First-principles data

| crystal | space group | method | calculated largest energy gap near the Fermi level [eV] | calculated energy of the lowest unoccupied state relative to the highest occupied state [eV] | experiment |
|---|---|---|---|---|---|
| CdZnSeS | Pmm2 | r²SCAN | 1.462 | 1.462 | Cd0.5Zn0.5S0.5Se0.5 (wurtzite, P63mc): band gap = 2.43 eV (film, 300 K, optical transmission) |
| lutetium gallium aluminum oxide (LuGaAl2O6) | R3 | GGA-PBE | 3.951 | 3.951 | - |